formula	symmetry	case	theory	result	observed
BeCd3Se6Zn2	No. 156	-	HSE	calculated direct gap Eg,dir 1.752 eV; harmonic mean of the directional hole effective masses 0.380 m_e	-
KNp2Se6	No. 71	-	GGA-PBEsol	length of lattice vector a 3.992 Å; b-axis lattice constant 5.410 Å; c lattice constant 21.41 Å; ρ_calc 7.088 g/cm3; average nearest-neighbor distance ⟨dNN⟩ 2.814 Å	a = 4.038, b = 5.525, c = 21.558 Å (296 K, diffraction, on the paper's own axes)
PtS	P42/m	+1% biaxial strain in the (100) plane	HSE	c lattice constant 6.659 Å; ρ_calc 10.98 g/cm3; average nearest-neighbor distance ⟨dNN⟩ 2.324 Å; min. Pt–1NN distance 2.308 Å; longest center-to-vertex distance in the Pt coordination polyhedron 2.355 Å; relative change in the (100) interplanar spacing -1.020 %	unstrained PtS (cooperite, P42/mmc): density = 10.254 g/cm³ (298 K, X-ray diffraction)
AgPd	No. 11	-	GGA-PBEsol	ρ_calc 11.44 g/cm3; average nearest-neighbor distance ⟨dNN⟩ 2.776 Å; length of lattice vector a 2.791 Å; b-axis lattice constant 4.601 Å; c lattice constant 4.843 Å; angle between the a and c axes of the conventional cell 90.16 °	-